Cu₃SbSe₄ in I-42m, No. 121 (shear strain of +3% between the [110] and [001] directions) was studied in DFT-r2SCAN, where its average nearest-neighbor distance equals 2.422 Å, its shortest bond length from Se to its first coordination sphere equals 2.395 Å and its longest center-to-vertex distance in the Se coordination polyhedron equals 2.628 Å.
Hf₂Ti₂AlN₃ in P-3m1, No. 164 (8 GPa) was studied in DFT-PBEsol, where its a equals 3.039 Å, its unit-cell edge length c equals 23.68 Å, its calculated density equals 9.152 g/cc, its average nearest-neighbor distance equals 2.213 Å, its shortest bond length from Ti to its first coordination sphere equals 2.061 Å and its longest center-to-vertex distance in the Ti coordination polyhedron equals 2.130 Å.
Within PW91, HfZrN₂ in P4/mmm, No. 123 (under biaxial strain of -0.8% in the (001) plane) is found to have a density of states within about 0.2 eV of the Fermi energy of 0.317 states/eV per atom, a mean Fermi velocity ⟨vF⟩ of 9.853 10⁵ m/s, a strain energy per atom of 3.101 meV atom⁻¹ and a ⟨σ∥⟩ (tension positive) of -5.078 GPa.
Fe3PtPdNi in Amm2 (-0.8% uniaxial strain along [100]) was studied in DFT-PBE, where its a equals 2.653 Å, its b lattice parameter equals 7.412 Å, its unit-cell edge length c equals 15.95 Å, its calculated density equals 11.18 g/cc, its average nearest-neighbor distance equals 2.578 Å and its shortest bond length from Fe to its first coordination sphere equals 2.528 Å.
Within DFT-PBEsol, Nb₂CSi in R-3m, No. 166 is found to have an E_form of -0.49 eV/atom.
L11 CuPt (at the lattice parameters of NiPt) was studied in DFT-PBE, where its computed E_gap equals 0.00 eV.
Within PBE+D3(BJ), ZrPtS4 in P2/m (-1.6% biaxial strain in the (100) plane) is found to have a computed E_gap of 0.55 eV.
Within LAK, PbHF in F-43m, No. 216 is found to have an E_form of -1.17 eV/atom.
Within DFT-PBE, SiSn in I-4m2 (at 1.5 GPa) is found to have a density of states within about 0.2 eV of the Fermi energy of 0.406 states/eV per atom and a mean Fermi velocity ⟨vF⟩ of 12.33 10⁵ m/s.
MgCdZn₄O₆ in P2/m, No. 10 (under biaxial strain of -1.6% in the (001) plane) was studied in HSE06@PBE, where its computed E_gap equals 2.46 eV.
Within DFT-r2SCAN, In2GeSiO7 in Cm (remark: doubtful) is found to have a directionally averaged hole effective mass (harmonic mean) of 1.867 m₀.
Within DFT-PBE, BaSrCaMgSi₂O₈ in P3m1, No. 156 (uniaxial ε_[0001] = +3%, ε⊥ = 0) is found to have an average nearest-neighbor distance of 1.871 Å, a shortest bond length from Si to its first coordination sphere of 1.622 Å and a longest center-to-vertex distance in the Si coordination polyhedron of 1.661 Å.
GdHf2SiC in Cmcm was studied in PBE+U, where its magnetic moment per atom equals 0.00 μ_B/atom.
Bi₂Sb₂S₃Te₃ in R3m, No. 160 (under biaxial strain of +2% in the (001) plane) was studied in PBE+D3(BJ), where its (001) out-of-plane strain equals -2.269 %.
Co₄NiSi₁₀ in R-3m, No. 166 (+2.4% biaxial strain parallel to (10-10), zero out-of-plane strain) was studied in DFT-r2SCAN, where its density of states within about 0.4 eV of the Fermi energy equals 0.281 states/eV per atom, its strain energy per atom equals 19.00 meV atom⁻¹ and its ⟨σ∥⟩ (tension positive) equals 9.504 GPa.
chalcopyrite lithium indium ditelluride in I-42d, No. 122 was studied in DFT-PBEsol, where its V/N equals 32.9 Å³ per atom.
Ti₂VIr₃ in P3m1, No. 156 (6 GPa) was studied in DFT-PBE, where its density of states within about 0.2 eV of the Fermi energy equals 0.844 states/eV per atom.
Within GFN1-xTB (tight binding), B4N3P in R-3m (+1.5% shear strain between [1-100] and [11-20]) is found to have a strain energy per atom of 1.252 meV atom⁻¹ and a stress in shear of 2.460 GPa.
Within DFT-PBE, an atomically thin sheet of VSeTe (remark: doubtful) is found to have an EA of 4.74 eV.
Within Stillinger-Weber (force field), Hg₅S₃Se₂ in I-4m2, No. 119 is found to have a second-order elastic constant C44 of 26.29 GPa, a Poisson's ratio (Voigt–Reuss–Hill average) of 0.341, a polycrystalline P-wave velocity of 3.367 km/s, a speed of sound (shear waves, polycrystal) of 1.655 km/s and a ΘD (elastic) of 186.1 K.
Within DFT (LDA), bromine(III) fluoride (BrF₃) in Cmc2₁, No. 36 (+3% axial strain in the [001] direction) is found to have an effective mass of electrons of 1.51 m₀.
Within DFT-r2SCAN, ZrTiNb₄N₆ in C2, No. 5 (3 GPa) is found to have an a of 5.473 Å, a b lattice parameter of 9.179 Å, a unit-cell edge length c of 5.364 Å, a calculated density of 7.706 g/cc, an average nearest-neighbor distance of 2.151 Å and a shortest bond length from Ti to its first coordination sphere of 2.118 Å.
Within MACE-MPA-0+D3(BJ) (machine-learned potential), In₂GaAlO₆ in Cm, No. 8 (under biaxial strain of -3% in the (001) plane) is found to have a V/N of 11.3 Å³ per atom.
Within DFT-r2SCAN, ZrTiS4 in P-4m2 (at 8 GPa) is found to have a computed smallest valence-to-conduction band gap at the same k-point of 0.558 eV.
sodium metaniobate (NaNbO₃) in R3m, No. 160 (shear strain of +4.5% between the [1-100] and [11-20] directions) was studied in HSE06@PBE, where its computed smallest valence-to-conduction band gap at the same k-point equals 4.745 eV. In experiments on unstrained NaNbO3 (Pbcm), the smallest direct gap is 4.45 eV (295 K, spectroscopic ellipsometry).
Within DFT-PBEsol, Zr10AlPb6Sn in P-31m is found to have a density of states within about 0.4 eV of the Fermi energy of 0.603 states/eV per atom.
Within DFT (LDA), H2PbCr2As2O10 in C2/m is found to have a maximum local spin moment of 2.745 Bohr magnetons.
Within DFT-PBEsol, HfZrCuP in P2₁/m, No. 11 is found to have a computed E_gap of 0.00 eV.
alpha-Sr₃P₂O₈ (+1.6% biaxial strain parallel to (0001), zero out-of-plane strain) was studied in DFT (LDA), where its ε(0) equals 23.9.
Within DFT-PBEsol, 3C-SiC in F-43m (at 2 GPa) is found to have a V/N of 10.4 Å³ per atom. In the lab, SiC (F-43m) at ambient pressure shows a volume of 10.35 Å³/atom (diffraction).
PbSb2O6-type calcium metaantimonate (+0.75% axial strain in the [1-100] direction) was studied in SevenNet-0 (machine-learned potential), where its strain energy per atom equals 0.381 meV atom⁻¹ and its uniaxial stress (tension positive) equals 1.180 GPa.
Pb₂CO₂ in I-4m2, No. 119 was studied in PBE+D3(BJ), where its lowest zone-center optical phonon frequency (negative if imaginary) equals 26.51 1/cm.